We ran DFT-LDA on a (100)-oriented α-KHF$_2$ surface (8.4 Å slab) and found that its ionization energy is 8.5 eV. When CaAg in R-3m is calculated with PBE+D3(BJ), the density of states within about 0.4 eV of the Fermi energy is 0.682 states/eV per atom. When ordered AgAl$_{0.75}$In$_{0.25}$ in P-6m2, hexagonal is calculated with PET-OMAD-S (machine-learned potential), the Voigt–Reuss–Hill shear modulus is 21.48 GPa, the Young's modulus (Voigt–Reuss–Hill average) is 59.71 GPa, the stiffness matrix element C11 is 109.3 GPa, the stiffness matrix element C12 is 66.17 GPa, the stiffness matrix element C13 is 86.37 GPa and the stiffness matrix element C33 is 135.8 GPa. We ran PET-OMAD-S+D3(BJ) (machine-learned potential) on a freestanding sheet of ordered WS$_{1.5}$Te$_{0.5}$ in Pmn2$_1$, orthorhombic (number of layers: 1) and found that its ΔE$_f$ is -0.6 eV per atom. When a (111) film of Co (about 10 Å thick, with Fe for the outermost Co) is calculated with DFT-LDA, the magnetic moment per atom is 1.8 Bohr magnetons per atom. We ran PBE+D3 on a P substitutional on Ge (site 6 of 7) in ordered Si$_{0.125}$Ge$_{0.875}$ in P3m1, trigonal (1/63 substitution) and found that its calculated E$_{LUMO}$ − E$_{HOMO}$ is 0.000 eV. We ran PW91 on a (100)-oriented ordered InTe$_{0.5}$S$_{0.5}$ surface in Pmn2$_1$, orthorhombic (4.2 Å slab) and found that its conduction band minimum below the vacuum level is 4.3 eV. We ran GGA-PBEsol on a Sr substitutional on Na in NaC in I4$_1$/acd, tetragonal (6.25% Sr doping) and found that its lattice constant a is 6.729 Å, its c-axis lattice parameter is 12.67 Å, its mean dopant–neighbour distance over the 6 closest atoms is 2.698 Å and its lattice volume change on a per-atom basis is 1.675 %. We ran GGA-PBE on a (110)-oriented CaF2-type CoSi$_2$ surface (7.5 Å slab) and found that its vacuum work function is 4.8 eV. In experiments on CoSi2 (Fm-3m), the work function is 4.4 eV. We ran GGA-PBEsol on a neutral N interstitial in PdNiSi2 in Pmn21 (32-atom cell) and found that its density of states within about 0.4 eV of the Fermi energy is 0.270 states/eV per atom. We ran GGA-PBEsol on a (001)-oriented B20 NiSi surface (6.8 Å slab) and found that its vacuum work function is 4.6 eV. Experiment gives NiSi (Pnma) a work function of 4.82 eV. We ran GGA-PBEsol on Zn$_3$InSe$_3$S in P4/mmm, tetragonal and found that its ΔE$_f$ is -0.4 eV per atom. We ran PBE+D3(BJ) on a sheet of 3R-MoSe2 in R3m (1 layer) (remark: doubtful) and found that its electron band mass is 0.58 m0. We ran PBE+D3(BJ) on a (0001)-oriented hcp Zn surface in P6$_3$/mmc, hexagonal (12.4 Å slab) and found that its vacuum work function is 4.0 eV. As measured, it has a work function of 4.4 eV (single crystal, (0001) face, photoemission). We ran PET-MAD-S 1.6 (machine-learned potential) on a W substitutional on Nb in TaNb$_2$N$_3$ in P-6m2, hexagonal (1-in-8 doping, with +1.5% equibiaxial strain parallel to (0001)) and found that its ΔE$_{sub}$ is 2.3 eV. We ran GGA-PBEsol on a (100)-oriented Hf$_5$ZrN$_6$ surface in C2/m, monoclinic (4.8 Å slab) and found that its density of states within about 0.2 eV of the Fermi energy is 0.661 states/eV per atom.